Calculated properties

## VTaSi4 (Amm2)
PET-OMAD-S (machine-learned potential) results
shear modulus (VRH average): 69.95 GPa
E_Hill: 183.5 GPa

## Bi3Sb (Pm), +1.5% uniaxial strain along [001]
PBE+D3 results
volume: 34.9 Å³ per atom

## Pd2TeSeS2 (Pc), +1.2% uniaxial strain along [001]
HSE results
calculated band gap Eg: 1.24 eV

## La2BiAl3O9 (P-3m1)
PBE0 results
calculated minimum direct band gap: 5.157 eV

## FeIn2TiO6 (P-6m2)
PET-OMat-S (machine-learned potential) results
remark: without LO-TO splitting
ω_max(Γ): 605 1/cm

## HfSn3O8 (C222)
GGA-PBEsol results
E_form: -2.12 eV per atom

## LaAlO3 (I4/mcm), +4.5% shear strain between [110] and [001]
PBE0@PBE results
calculated minimum direct band gap: 6.104 eV
experimental value: unstrained LaAlO3 (R-3c): band gap = 5.6 eV (single crystal, optical measurement)

## γ-Ag3SI
GGA-PBEsol results
lowest optical phonon frequency at Γ (imaginary shown as negative): 48.88 1/cm

## Al6N5P (P3m1), -2% biaxial strain in the (0001) plane
GGA-PBEsol results
a-axis length: 3.140 Å
c: 16.12 Å
crystallographic density Dx: 3.173 g/cm^3
average nearest-neighbor distance: 1.929 Å
distance from aluminum to the closest atom in its first coordination shell: 1.898 Å
longest Al bond length in the first coordination shell: 1.906 Å

## SnMoO5 (Pm)
GGA-PBE results
E_form: -1.50 eV per atom

## Li2NiFeO4 (I-4m2)
GGA-PBE results
magnetic moment per atom: 0.45 μB per atom

## Sr2PbNbO6 (P4/mmm)
GGA-PBEsol results
lowest optical phonon frequency at Γ (imaginary shown as negative): -197.5 1/cm

## ordered Hf0.5Zr0.5O2 (Pc), +1% uniaxial strain along [100]
MACE-MPA-0+D3(BJ) (machine-learned potential) results
strain energy: 0.743 meV/atom
uniaxial stress (tension positive): 2.062 GPa

## SnO2 (P3_221)
r²SCAN results
calculated minimum direct band gap: 2.431 eV
experimental value: SnO2 (P42/mnm): band gap = 3.6 eV (300 K, optical)

## C, 2D sheet, -1% uniaxial strain in its plane, at right angles to a shortest lattice vector
AIREBO (force field) results
remark: without LO-TO splitting
ω_max(Γ): 1850 1/cm

## ordered WGe0.5Si1.5 (Cmmm), -1% uniaxial strain along [100]
SevenNet-0 (machine-learned potential) results
volume: 14.1 Å³ per atom

## CuZn2O3 (I-4m2)
MACE-MPA-0 (machine-learned potential) results
elastic tensor component C44: 45.27 GPa
Poisson's ratio νH in the Hill approximation: 0.400
longitudinal wave velocity of the polycrystalline aggregate: 5.312 km/s
transverse elastic wave velocity in the polycrystal: 2.170 km/s
Debye characteristic temperature from elastic data: 316.9 K

## In2GaPSb2 (P3m1)
GGA-PBE results
lowest optical phonon frequency at Γ (imaginary shown as negative): 34.98 1/cm

## WCrO6 (P4/mmm)
GGA-PBE results
average DOS within approximately ±0.2 eV of the Fermi level: 0.503 states/eV per atom

## ZrSiO4 (P21/c)
r²SCAN results
E_form: -3.14 eV per atom
experimental value: ZrSiO4 (phase not stated): formation enthalpy = -2023.8 kJ/mol (298 K)

## PbZnTe2 (P3m1)
PBE+D3 results
volume: 36.7 Å³ per atom

## RbLaS2 (R-3m), +2% biaxial strain in the (0001) plane
r²SCAN results
remark: without LO-TO splitting
ω_max(Γ): 230 1/cm

## Y2HfSiO7 (Cm), +1% uniaxial strain along [001], other dimensions held
MACE-MPA-0 (machine-learned potential) results
strain energy: 0.596 meV/atom
uniaxial stress (tension positive): 1.281 GPa

## Pb2ZrTiO6 (P4mm), -1% biaxial strain in the (001) plane
GGA-PBE results
strain energy: 0.815 meV/atom
⟨σ∥⟩ (tension positive): -0.866 GPa